Simulation summary

Task: estimate the SCAN result for ZrCuSn (space group P63mc, hexagonal) (+0.5% equibiaxial strain in (0001)).
Answer: density of states within about 0.2 eV of the Fermi level 0.324 states/eV per atom

Q: What does BLYP give for Nb6Cu3Ag (space group Amm2) (-1.5% biaxial strain in the (010) plane)?
A: The density of states within about 0.2 eV of the Fermi level is 0.598 states/eV per atom.

Task: estimate the MS2 result for BaAuGa2Al (space group I-4m2, tetragonal).
Answer: density of states within about 0.2 eV of the Fermi level 0.430 states/eV per atom

Task: estimate the rev-vdW-DF2 result for YScAu2Ge2 (space group P3m1, trigonal) (-0.8% equibiaxial strain in (0001)) (remark: doubtful: the average over energy may be far from the value at the Fermi level itself, and can even change the other way).
Answer: density of states within about 0.2 eV of the Fermi level 0.325 states/eV per atom

Q: What does OFR2 give for YV2Sn2 (space group I4/mmm, tetragonal)?
A: The density of states within about 0.2 eV of the Fermi level is 0.457 states/eV per atom.

Task: estimate the r2SCAN+D3(BJ)-ATM result for HfBC (space group P63/mmc, hexagonal).
Answer: density of states within about 0.2 eV of the Fermi level 0.362 states/eV per atom, Drude plasma energy (mean over directions) 7.533 eV, Drude plasma energy (in the basal plane) 7.341 eV, Drude plasma energy (along c) 7.902 eV, resistivity times mean free path, ρλ (mean over directions) 6.826 10⁻¹⁶ Ω m² and resistivity times mean free path, ρλ (in the basal plane) 7.122 10⁻¹⁶ Ω m²

Q: What does DFT (r2SCAN) give for Hf2InS (space group R3m, rhombohedral)?
A: The density of states within about 0.2 eV of the Fermi level is 0.538 states/eV per atom, the mean Fermi velocity is 3.359 10⁵ m/s, the Drude plasma energy (mean over directions) is 3.051 eV, the Drude plasma energy (in the basal plane) is 3.388 eV, the Drude plasma energy (along c) is 2.229 eV and the resistivity times mean free path, ρλ (mean over directions) is 20.61 10⁻¹⁶ Ω m².

Q: What does DFT (r2SCAN) give for L21 ScCo2Sn?
A: The density of states within about 0.2 eV of the Fermi level is 0.439 states/eV per atom, the mean Fermi velocity is 4.180 10⁵ m/s, the spin polarisation near the Fermi level is 21.91 % and the largest spin moment on one atom is 0.891 μB.
As measured, it has an ordered moment of 0.55 μB (for Co, magnetization at 5 K).

Q: What does DFT (r2SCAN) give for CuAl2-type In2Cu?
A: The density of states within about 0.2 eV of the Fermi level is 0.371 states/eV per atom.

Q: What does hybrid DFT (HSE06) give for NbVAu8 (space group Cmmm, orthorhombic)?
A: The density of states within about 0.2 eV of the Fermi level is 0.342 states/eV per atom, the spin polarisation near the Fermi level is -18.12 % and the largest spin moment on one atom is 2.076 μB.

Task: estimate the DFT (LDA) result for ordered Ba0.5Ca0.5PtN (space group P-4m2, tetragonal).
Answer: density of states within about 0.2 eV of the Fermi level 0.280 states/eV per atom

Q: What does LDA (VWN) give for Sr2Pd (space group I4/mcm, tetragonal)?
A: The density of states within about 0.2 eV of the Fermi level is 0.480 states/eV per atom.